Relaxed structures from a DFT study of diamond (Fd-3m) with Al on 3.12% of the C sites (5.5×10²¹ cm⁻³); periodic array of neutral dopants, at the undoped r2SCAN lattice

They can include metastable forms, forms that only their symmetry keeps from distorting, and reference structures, such as a clean host or a free molecule. Many lattices were held, and may come from another functional.

A doped cell (AlC31, net moment 0.9 μB), relaxed in r2SCAN on the undoped crystal's lattice:
{"group": "I-43m", "cell": {"a": 7.119}, "sites": [["Al", "2a", 0, 0, 0], ["C", "6b", 0, 0, 0.5], ["C", "8c", 0.1441, 0.1441, 0.8559], ["C", "24g", 0.0027, 0.2535, 0.7465], ["C", "24g", 0.122, 0.122, 0.3758]]}
